Crystal & Symmetry & Case & Theory & Remark & Result & lab value \\
\hline
MnP-type PtGe & Pnma & - & rSCAN & - & average DOS within approximately ±0.2 eV of the Fermi level 0.236 states/eV per atom & - \\
cubic SnOS & P2_13 & - & B3LYP & - & calculated minimum direct band gap 1.168 eV & - \\
rhombohedral Ag4AsCl & R-3m & - & DFT (PBEsol) & - & formation energy 0.07 eV atom⁻¹ & - \\
monoclinic Cr3S4 & - & - & HSE06 hybrid DFT & not the ground state & calculated E_g 0.00 eV & - \\
hexagonal SnGe & P6_3mc & - & GFN1-xTB (tight binding) & - & B_0 65 GPa & - \\
TiSnS4 & P-3m1 & on the lattice of ZrSnS4 & GLLB-SC & - & calculated E_g 1.11 eV & - \\
rutile-type silicon(IV) oxide & - & +1.2% [110] uniaxial strain & r2SCAN meta-GGA & - & static dielectric constant ε_0 11.1 & unstrained SiO2 (amorphous, fused silica): static permittivity 3.75 (293 K) \\
tetragonal InAlP2 & P-4m2 & - & DFT (PBE) & - & mean atomic volume 23.4 Å3/atom & - \\
tetragonal KLaZr2O6 & P4/mmm & - & MACE-MPA-0 (machine-learned potential) & - & C44 61.69 GPa; Hill-averaged Poisson ratio 0.292; aggregate compressional wave velocity V_P 7.196 km/s; isotropic aggregate V_S 3.902 km/s; θ_D^el 531.1 K & - \\
trigonal ScInCS & P3m1 & - & r²SCAN+rVV10 & - & lowest Γ-point phonon frequency excluding acoustic modes (imaginary reported as negative) 79.84 cm^-1 & - \\
In2AsSb & P-4m2 & on the lattice of In2PSb & HSE03+SOC & doubtful: so small a gap may close between the k-points & calculated E_g 0.09 eV & InAs0.50Sb0.50 (alloy, zinc blende, F-43m): band gap 0.11 eV (film, 5 K, magneto-infrared transmission) \\
rhombohedral Al4Te3 & R-3m & - & PET-OMat-S (machine-learned potential) & - & B_0 44 GPa & - \\
trigonal HfCrSb2 & P-3m1 & biaxial ε_∥ = +2%, (0001) plane & DFT (PBEsol) & - & out-of-plane strain normal to (0001) -2.696 % & - \\
fluorite CdF2 & Fm-3m & -1% biaxial strain in the (111) plane & DFT (PBE) & - & strain energy 0.850 meV atom⁻¹; average in-plane stress (tensile positive) -0.849 GPa & - \\
tetradymite-type Sb2SeTe2 & R-3m & biaxial ε_∥ = -0.8%, (0001) plane & r²SCAN+D3(BJ) & - & mean atomic volume 30.6 Å3/atom & unstrained Sb2SeTe2 (R-3m): volume 30.32 Å³/atom (302 K, diffraction) \\
NbMoS4 & Cm & - & rev-vdW-DF2 & - & mean atomic volume 18.6 Å3/atom & - \\
monoclinic iron metagermanate (FeGeO3) & C2/c & biaxial ε_∥ = -1.5%, (001) plane & DFT (PBE) & - & average DOS within approximately ±0.4 eV of the Fermi level 0.171 states/eV per atom; spin polarisation near the Fermi level -95.40 %; maximum spin magnetic moment on a single atom 3.373 Bohr magnetons; strain energy 0.650 meV atom⁻¹; average in-plane stress (tensile positive) -0.136 GPa & - \\
hexagonal Hf3Co3GeSi2 & P-62m & - & DFT (PBE) & - & average DOS within approximately ±0.2 eV of the Fermi level 0.640 states/eV per atom; spin polarisation near the Fermi level 3.68 %; maximum spin magnetic moment on a single atom 0.240 Bohr magnetons & - \\
WCo2 & Fd-3m & - & DFT (PBEsol) & without LO-TO splitting & highest Γ-point phonon frequency 431 cm^-1 & - \\
monoclinic TiSi2O6 & C2 & biaxial ε_∥ = -0.75%, (001) plane & DFT (PBE) & - & calculated minimum direct band gap 4.221 eV & - \\
trigonal ZrSiC2 & P3m1 & - & MACE-MPA-0 (machine-learned potential) & without LO-TO splitting & highest Γ-point phonon frequency 650 cm^-1 & - \\
rhombohedral Nb3W3Al2 & R32 & - & PET-OMAD-S (machine-learned potential) & without LO-TO splitting & highest Γ-point phonon frequency 313 cm^-1 & - \\
NiAs-type baria & - & - & HSE06@PBE & - & calculated E_g 3.96 eV & BaO (Fm-3m): band gap 4.2 eV (single crystal) \\
hcp copper & - & biaxial ε_∥ = +1%, (0001) plane & GFN1-xTB (tight binding) & without LO-TO splitting & highest Γ-point phonon frequency 150 cm^-1 & - \\